Calculated properties

PET-OMAD-S (machine-learned potential) gives WC-type NbN (remark: without LO-TO splitting) a highest-frequency Γ mode without LO–TO splitting of 539 1/cm.
HISS gives WO₃ (#113) (remark: without LO-TO splitting) a highest-frequency Γ mode without LO–TO splitting of 1117 1/cm.
DFT (r2SCAN) gives BaCu₄As₂ (#65) (remark: without LO-TO splitting) a highest-frequency Γ mode without LO–TO splitting of 248 1/cm.
DFT-PBEsol gives CrMoPd8 (P4/m) (remark: not the ground state; without LO-TO splitting) a highest-frequency Γ mode without LO–TO splitting of 223 1/cm.
BLYP gives AuHg₂GaS₄ (#121) (remark: without LO-TO splitting) a highest-frequency Γ mode without LO–TO splitting of 285 1/cm.
SevenNet-0 (machine-learned potential) predicts that Ba₂ScRuO₆ (#166) (keeping the Ba₂LaRuO₆ lattice) (remark: without LO-TO splitting) has a highest-frequency Γ mode without LO–TO splitting of 566 1/cm.
DFT (LDA) gives SrPdSb (P-6m2) (remark: without LO-TO splitting) a highest-frequency Γ mode without LO–TO splitting of 204 1/cm.
DFT (r2SCAN) predicts that Ga3AlPAs3 (Pmm2) (+1.5% biaxial strain in the (001) plane, other dimensions held) (remark: without LO-TO splitting) has a highest-frequency Γ mode without LO–TO splitting of 400 1/cm.
DFT (r2SCAN) gives Fr2MoAgI6 (Fm-3m) (remark: without LO-TO splitting) a highest-frequency Γ mode without LO–TO splitting of 167 1/cm.
rVV10 predicts that Ca2SnI6 (C2/m) (remark: without LO-TO splitting) has a highest-frequency Γ mode without LO–TO splitting of 197 1/cm.
MACE-MPA-0 (machine-learned potential) gives delafossite AgInO₂ ([112̄0] axis strained uniaxially by +2%) (remark: without LO-TO splitting) a highest-frequency Γ mode without LO–TO splitting of 519 1/cm. When unstrained AgInO2 (3-layer polytype, R-3m) is measured, the highest zone-centre phonon is 614 cm⁻¹ (powder, Raman).
DFT-PBEsol predicts that Cd₂C₃ (#12) (keeping the Mg₂C₃ lattice) (remark: without LO-TO splitting) has a highest-frequency Γ mode without LO–TO splitting of 1721 1/cm.